Simulation summary

InGa2AlO6 (Cm), -0.8% biaxial strain in the (001) plane
functional: DFT (PBEsol)
energy relative to the unstrained cell: 1.540 meV/atom
mean in-plane stress, positive in tension: -2.432 GPa

fluorite-type PtSn₂
functional: CHGNet 0.3.0 (machine-learned potential)
longitudinal speed of sound in a polycrystal: 3.081 km/s
transverse speed of sound in a polycrystal: 0.567 km/s
elastic Debye temperature: 67.77 K

elpasolite Cs2LiLaCl6 (Fm-3m)
functional: PBEsol+D3(BJ)
volume: 28.2 Å³ per atom

Cu2O (Pn-3m), +2% uniaxial strain along [111]
functional: PET-OMat-S (machine-learned potential)
lowest optical phonon at the zone centre (negative if imaginary): 58.96 cm⁻¹

CdZn9 (Amm2), -1.5% biaxial strain in the (001) plane
functional: DFT (r2SCAN)
lattice constant a: 4.378 Å
lattice constant b: 2.735 Å
lattice constant c: 25.02 Å
density: 7.769 g/cm³
mean distance to the nearest neighbour: 2.686 Å
shortest distance from Zn to its first shell of neighbours: 2.674 Å

BaSrSnTiO6 (Pmmm)
functional: DFT (PBEsol)
energy of formation: -2.79 eV per atom

orthorhombic AuAg₁₂In₃ (Pmmm), uniaxially strained by +1.6% along [010]
functional: DFT (PBEsol)
density of states within about 0.4 eV of the Fermi level: 0.286 states/eV per atom
energy relative to the unstrained cell: 1.188 meV/atom
uniaxial stress, positive in tension: 1.307 GPa

hcp rhenium, at 5 gigapascals
functional: DFT (PBE)
volume: 14.8 Å³ per atom
observed: Re (P63/mmc) at ambient pressure: volume 14.71 Å³/atom (diffraction)

Ba2TiSnO6 (P4/mmm), +2.4% biaxial strain in the (001) plane
functional: optB88-vdW
energy relative to the unstrained cell: 13.89 meV/atom
mean in-plane stress, positive in tension: 6.719 GPa

orthorhombic InGaPAs (Pmm2), uniaxially strained by +1.2% along [010]
functional: SevenNet-l3i5+D3(BJ) (machine-learned potential)
remark: without LO-TO splitting
top optical phonon: 334 cm⁻¹

monoclinic Ta₃Nb₂C₅ (C2/m), +2.4% biaxial strain parallel to (010)
functional: DFT (PBEsol)
volume: 11.3 Å³ per atom

TiGe2O6 (C2)
functional: SevenNet-l3i5 (machine-learned potential)
volume: 16.3 Å³ per atom

hexagonal InGaS₂ (P6₃mc)
functional: r2SCAN+D3(BJ)
mean electron mass: 0.20 electron masses

trigonal palladium ditelluride (P3̄m1)
functional: optB88-vdW
density of states within about 0.2 eV of the Fermi level: 0.512 states/eV per atom
mean Fermi velocity: 6.313 10⁵ m/s

orthorhombic titanium monosilicide (Cmmm), applied [010]–[001] shear of +1.12%
functional: PET-OMAD-S (machine-learned potential)
energy relative to the unstrained cell: 0.205 meV/atom
shear stress: 0.330 GPa

CuAu-ordered InGaP2 (P-4m2)
functional: PBE0
calculated smallest direct gap: 2.261 eV
observed: Ga0.5In0.5P (alloy, F-43m): band gap 1.9 eV (298 K, direct, random alloy (disordered Ga/In))